First-principles data

Formula  Space group  Case  Theory  Remark  Result  measured
GdHf16Ta(CN2)9N18  P3  -  DFT-r2SCAN  the magnetic order is undecided  net magnetization 0.1 μB per atom  -
NaTa2Sb  P4/nmm  -  r²SCAN+rVV10  -  enthalpy of formation -0.2 eV/atom  -
Mg2OsSi  P63/mmc  -  DFT-r2SCAN  -  net magnetization 0.0 μB per atom  -
KBiO3  R-3  -  HSEsol  -  average volume per atom 17 Å^3/atom  -
Os3Ir  Pmmn  (012) surface plane  DFT-r2SCAN  -  surface energy 3.5 J m-2  -
MnP2O7  P-1  -  r²SCAN+U  -  calculated direct band gap 2.02 eV  -
YFeAl2  Cmcm  -  DFT-r2SCAN  -  elastic shear modulus 51 GPa; Young's modulus (Y) 129 GPa  -
Rb3InSb2  Ibam  -  r²SCAN+rVV10  -  calculated energy gap 0.9 eV  -
InGa3O6  P-1  -  DFT-r2SCAN  -  self-trapping energy of the hole polaron 0.59 eV; separation between the STH level and the top of the valence band 1.66 eV  -
KBa4Sr3Ir4Ta4O24  P-43m  -  DFT-r2SCAN  the magnetic order is undecided  net magnetization 0.0 μB per atom  -
GeSi4As  R-3m  -  r²SCAN+D4  -  mass per unit volume 3.50 g/cm^3; decomposition energy (negative if stable) 64 meV per atom; DOS at the Fermi level 0.13 per eV per atom  -
KZr3O2N2  P63mc  -  DFT-r2SCAN  -  net magnetization 0.0 μB per atom  -
Pb2Sc5Ti2N6  P63/mmc  (0001) surface plane  r²SCAN+rVV10  -  surface energy 0.4 J m-2  -
MnV2(PO4)2  P21/c  -  r²SCAN+U  -  net magnetization 0.0 μB per atom  -
GeTeSe  I212121  -  DFT-HSE06  -  calculated direct band gap 1.45 eV; calculated SOC-corrected band gap 1.14 eV  -
Nb3Co2Au3  P2/m  (001) surface plane  DFT-r2SCAN  on (001), next to Au  energy barrier for dissociating gaseous H2O on the surface (r²SCAN) 1.69 eV; r²SCAN barrier height ΔE‡ for dissociating adsorbed H2O 1.93 eV; transition-state energy E_TS for dissociative adsorption of H2O (r²SCAN) 1.69 eV; r²SCAN co-adsorption energy of adjacent H2O fragments 1.41 eV  -
K6TaNb5O18  Pm  -  DFT-r2SCAN  -  mass per unit volume 4.99 g/cm^3; atomisation energy per atom 6.01 eV/atom  -
SnO2  P-3m1  -  r²SCAN+rVV10  -  average volume per atom 13 Å^3/atom  SnO2 (P42/mnm): volume = 11.92 Å³/atom (diffraction)
GaSbO4  P21/c  -  DFT-HSE06  -  calculated direct band gap 3.16 eV; calculated SOC-corrected band gap 3.16 eV  -
BaCuP  P213  -  r²SCAN+rVV10  -  enthalpy of formation -0.9 eV/atom  -
PdReN2  P63/mmc  rich: N  DFT-r2SCAN  -  surface energy of the easiest face's energetically favored termination at the upper limit of the N chemical potential 2.33 J m-2  -
TiCoB3  Cmcm  (111) surface, no spin  DFT-r2SCAN  -  electron work function 4.6 eV  -
BiAl(BO3)2  R-3c  -  DFT-r2SCAN  -  mass per unit volume 5.75 g/cm^3; decomposition energy (negative if stable) 10 meV per atom; atomisation energy per atom 5.98 eV/atom  -
Ti4SnO10  P-1  neutral missing oxygen atom  DFT-r2SCAN  -  net magnetic moment of the vacancy supercell relative to the pristine supercell 0.00 μ_B  -